HSE06 run on W3HfSe4Te4 (space group Pmm2) finished: calculated band gap = 0.00 eV
mBEEF run on K2PBr5 (space group I4mm, no. 107), in the unit cell of K2PCl5 finished: calculated smallest direct gap = 2.948 eV
HSE06 run on ZrGeO4 (space group I41/a, no. 88), (001) plane strained biaxially by +3% finished: calculated band gap = 5.30 eV
HSE06 run on Zn5S3Te2 (space group C2, no. 5), [010] axis strained uniaxially by +3% finished: lattice constant a = 12.61 Å, lattice constant b = 5.881 Å, lattice constant c = 8.932 Å, density = 4.806 g/cm³, mean distance to the nearest neighbour = 2.423 Å, shortest distance from Zn to its first shell of neighbours = 2.368 Å
r2SCAN+rVV10 run on CuHg2GaSe4 (space group I-4), +2.25% shear strain between [110] and [001] finished: energy relative to the unstrained cell = 1.102 meV/atom, shear stress = 0.633 GPa
PBEsol run on TaWTiC3 (space group Imm2, no. 44) finished: density of states within about 0.2 eV of the Fermi level = 0.344 states/eV per atom, shear modulus (Hill average) = 225.4 GPa, Young's modulus (Hill average) = 552.7 GPa, Drude plasma energy (mean over directions) = 6.625 eV, resistivity times mean free path, ρλ (mean over directions) = 8.118 10⁻¹⁶ Ω m², Poisson's ratio (Hill average) = 0.226
PBEsol run on Na2YInO4 (space group P2/m) finished: electron effective mass = 0.32 electron masses
HSE06+BSE run on Cs3F2Br (space group P-3m1, no. 164) finished: binding energy of the lowest direct exciton = 0.817 eV, energy of the lowest bright exciton = 4.600 eV, refractive index at 589 nm with excitons = 1.705
MACE-MPA-0 (machine-learned potential) run on MgSrCs2Br6 (space group Fm-3m, no. 225) finished: volume = 37.5 Å³ per atom
mBEEF run on Nb5Mo3 (space group P4/mmm), at 1.5 GPa finished: volume = 16.5 Å³ per atom
PET-OMAD-S (machine-learned potential) run on Pb3Au6Nb2Ta (space group Cmmm, no. 65) finished: bulk modulus = 110 GPa
r2SCAN+SOC run on Ir2Si (space group Fm-3m) finished: density of states within about 0.2 eV of the Fermi level = 0.789 states/eV per atom
HSE06 run on Cr8N (space group Fm-3m) finished: lowest optical phonon at the zone centre (negative if imaginary) = -72.80 cm⁻¹
r2SCAN+D3(BJ)-ATM run on spinel Ga2MgO4 finished: volume = 10.3 Å³ per atom
r2SCAN+rVV10 run on PbSn2Si (space group R3m, no. 160) finished: volume = 32.1 Å³ per atom
HSE06 run on Ga3AlPBi3 (space group Pmm2, no. 25) (remark: without LO-TO splitting) finished: highest zone-center phonon = 351 cm⁻¹
DD-PBE0 run on LiZrPtGa (space group F-43m), +4.5% biaxial strain in the (001) plane finished: calculated band gap = 1.39 eV
r²SCAN run on Co2TiSc (space group Cmmm, no. 65) (remark: doubtful) finished: calculated band gap = 0.00 eV
r²SCAN run on HgLuYO2 (space group I4mm, no. 107) finished: volume = 17.9 Å³ per atom
HSE06+BSE run on SrRaBr4 (space group R-3m, no. 166) finished: refractive index at 589 nm with excitons = 1.961
HSEsol run on PbSnNb10 (space group C2/m, no. 12), -2.25% strain along [100], no Poisson relaxation finished: density of states within about 0.4 eV of the Fermi level = 0.613 states/eV per atom, energy relative to the unstrained cell = 7.202 meV/atom, uniaxial stress, positive in tension = -5.803 GPa
HSE06@PBE run on InLiO2 (space group I41/amd, no. 141) finished: calculated band gap = 3.27 eV; vs measured: band gap 4.0 eV (tetragonal, powder, UV-vis diffuse reflectance)
r2SCAN+D3(BJ) run on Pt2TiSe5Te (space group Cm, no. 8), under 6 GPa finished: lattice constant a = 6.117 Å, lattice constant b = 10.77 Å, lattice constant c = 5.954 Å, density = 8.578 g/cm³, mean distance to the nearest neighbour = 2.485 Å, shortest distance from Te to its first shell of neighbours = 2.605 Å
PET-MAD-S 1.6 (machine-learned potential) run on Au5Sr (space group F-43m, no. 216) finished: formation energy = -0.45 eV per atom
rMS-RPBEl run on SnGe4Si (space group Imm2, no. 44), under 1.5 GPa finished: volume = 24.1 Å³ per atom
BEEF-vdW run on Al4NP2Sb (space group P-4m2, no. 115) finished: volume = 19.5 Å³ per atom
HISS+SOC run on InHfSc2C (space group P4/mmm, no. 123), [110] axis strained uniaxially by +1% finished: density of states within about 0.2 eV of the Fermi level = 0.320 states/eV per atom, energy relative to the unstrained cell = 1.321 meV/atom, uniaxial stress, positive in tension = 2.287 GPa
SOGGA11 run on Ga2PdCaGe (space group I4mm, no. 107) finished: volume = 20.5 Å³ per atom
MACE-MPA-0+D3(BJ) (machine-learned potential) run on V4I3Br5 (space group Cm, no. 8) (remark: not the ground state) finished: volume = 28.7 Å³ per atom
rVV10 run on 3R-WSe2 (space group R3m) finished: formation energy = -0.46 eV per atom; vs measured: WSe2 (P63/mmc): formation enthalpy -190 kJ/mol (at 298 K)
r²SCAN run on Ag2Au2Mg4SrBa (space group Amm2, no. 38) finished: formation energy = -0.43 eV per atom
r²SCAN run on CoGe2 (space group Cmce, no. 64), (001) plane strained biaxially by -1.5% finished: lattice constant a = 10.63 Å, lattice constant b = 5.519 Å, lattice constant c = 5.662 Å, density = 8.166 g/cm³, mean distance to the nearest neighbour = 2.428 Å, shortest distance from Ge to its first shell of neighbours = 2.423 Å; vs measured: unstrained CoGe2 (face-centered orthorhombic): density 7.5 g/cm³